Calculated properties

According to PBEsol, a (110)-oriented film of nickel monoaluminide (thickness ≈ 8 Å, Fe substituted for the outermost Al) has a mean distance to the nearest neighbour of 2.419 Å, a height between the outermost atoms of 6.094 Å and a distance from a replaced site to the nearest atom of the rest of the film of 2.451 Å.

According to r2SCAN, ordered Zr0.75Ti0.25Re2 (#156) has a calculated band gap of 0.00 eV.

At the PBE level, the KCO2 (0 1 0) surface (#55) (film 5.5 angstroms in thickness) shows a work function of 3.72 eV.

At the LDA level, the body-centered cubic molybdenum (1 1 0) surface (film 15.4 angstroms in thickness) shows a calculated band gap of 0.00 eV. In experiments on bulk Mo (Im-3m), the band gap is 0 eV (a metal, no gap).